Task: estimate the constrained RPA (on r²SCAN's bands without spin) result for CrF6K2Mg [P4/mmm] (bands: r2scan).
Answer: Hubbard parameter U of the frontier d bands in the constrained random-phase approximation 8.0 eV, on-site exchange interaction J of the frontier d bands in the constrained random-phase approximation 0.54 eV, correlation strength U/W of the frontier d bands from constrained RPA 2.01 and energy cost of moving an electron between two ions divided by the hopping broadening of its orbitals 4.74

Task: estimate the r2SCAN meta-GGA result for PrMgNi4H4 [Pmn21].
Answer: formation energy -0.28 eV per atom

Q: What does r²SCAN+rVV10 give for KORb [P-62m]?
A: The magnetic moment is 0.00 Bohr magnetons per atom.

Q: What does r²SCAN+D4 give for H6NO2P [Cmme]?
A: The density is 1.69 g/cm³ and the decomposition energy (negative if stable) is 20 meV per atom.
Experiment gives H6NO2P (Cmme) a density of 1.634 g/cm³ (298 K).

Task: estimate the GGA-PBE result for KNaSiF6 [F-43m].
Answer: volume 14.8 Å³ per atom
In the lab, KNaSiF6 (Pnma) shows a volume of 13.94 Å³/atom (diffraction).

Q: What does HSE06 hybrid DFT give for CuLuS2 [Pnma]?
A: The formation energy is -1.55 eV per atom.

Task: estimate the r²SCAN+rVV10 result for cadmium selenate [Cmcm].
Answer: density 5.07 g/cm³, decomposition energy (negative if stable) -30 meV per atom and cohesive energy per atom 3.60 eV per atom

Q: What does r²SCAN+U give for CuFeLaO5Sr [P2/m]?
A: The volume is 12.7 Å³ per atom.

Task: estimate the r2SCAN meta-GGA result for LiBO2 [Cmc21].
Answer: calculated lowest direct bandgap 5.77 eV
Experiment gives LiBO2 (P21/c) an optical gap of 7.56 eV (vacuum-UV transmission cutoff).

Q: What does r2SCAN meta-GGA give for O6RbRuSrTi [F-43m]?
A: The density is 5.73 g/cm³, the decomposition energy (negative if stable) is 54 meV per atom and the cohesive energy per atom is 5.43 eV per atom.

Task: estimate the r²SCAN+rVV10 result for HgXe [Pm-3m].
Answer: volume 46.2 Å³ per atom

Task: estimate the r2SCAN meta-GGA result for NiAs-type manganese telluride.
Answer: calculated lowest direct bandgap 1.34 eV
As measured, it has a smallest direct gap of 1.3 eV (NiAs type, approximate).

Q: What does vdW-DF3-opt2 give for BiBrCdO2 [P21/m]?
A: The magnetic moment is 0.00 Bohr magnetons per atom.

Task: estimate the r2SCAN meta-GGA result for B2 RuV (treated as non-magnetic).
Answer: volume 13.3 Å³ per atom
As measured, RuV (Pm-3m) has a volume of 13.37 Å³/atom (diffraction).

Task: estimate the r²SCAN+U result for Cr3Li5O8 [F222].
Answer: density 3.95 g/cm³ and total density of states (TDOS) at EF 0.206 per eV per atom

Q: What does r2SCAN meta-GGA give for MnOs [Pm-3m]?
A: The magnetic moment is 1.51 Bohr magnetons per atom.

Task: estimate the r²SCAN+rVV10 result for gold(III) fluoride [C2/c].
Answer: density 7.28 g/cm³, decomposition energy (negative if stable) 29 meV per atom and cohesive energy per atom 2.74 eV per atom
Experiment gives AuF3 (hexagonal, P6122) a density of 6.75 g/cm³ (298 K).

Q: What does r2SCAN meta-GGA give for In3GaS4 [P21/m] (remark: the crystal is unstable)?
A: The reaction energy for loss of solid sulfur is 1.34 eV per S atom.

Q: What does GGA-PBE give for manganese selenide [Pnma]?
A: The formation energy is -0.07 eV per atom.
Experiment gives MnSe (Fm-3m) a formation enthalpy of -172 kJ/mol.

Task: estimate the GGA-PBE result for CrF4Li [P2/c].
Answer: volume 11.1 Å³ per atom

Task: estimate the rev-vdW-DF2 result for NaSnF3 [R-3].
Answer: density 3.39 g/cm³ and decomposition energy (negative if stable) 27 meV per atom

Q: What does r2SCAN meta-GGA give for Nb3RhS6 [P6322]?
A: The formation energy is -1.19 eV per atom.

Task: estimate the r2SCAN meta-GGA result for CsRe(PO4)2 [P-3].
Answer: density 4.45 g/cm³, decomposition energy (negative if stable) 20 meV per atom and cohesive energy per atom 5.32 eV per atom

Task: estimate the GGA-PBE result for Nb2O11Tm4 [P1].
Answer: formation energy -3.27 eV per atom

Task: estimate the GGA-PBEsol result for MoTi2Zn [Fm-3m].
Answer: formation energy -0.16 eV per atom

Task: estimate the GGA-PBE result for CrF6Gd [Fm-3m].
Answer: formation energy -3.35 eV per atom

Q: What does r²SCAN+rVV10 give for 1T-LiSe2Ti (remark: the magnetic order is undecided)?
A: The magnetic moment is 0.25 Bohr magnetons per atom.

Task: estimate the DFT-LDA result for Ac2CsCuSe4 [Cmcm] (compare: mixture).
Answer: V0 (LDA) 30.34 Å³ per atom and E_f (LDA) -1.562 eV per atom

Task: estimate the HSE06 hybrid DFT result for BBe2CN [R3m].
Answer: volume 6.8 Å³ per atom

Task: estimate the HSE06 hybrid DFT result for rubidium uranate [I4/mmm].
Answer: calculated E_gap 3.80 eV

Q: What does r2SCAN meta-GGA give for CoMn2Pd4 [P2/m] (remark: the magnetic order is undecided)?
A: The magnetic moment is 1.25 Bohr magnetons per atom.

Task: estimate the r²SCAN+rVV10 result for AuO5TeTl3 [P-1].
Answer: calculated lowest direct bandgap 1.85 eV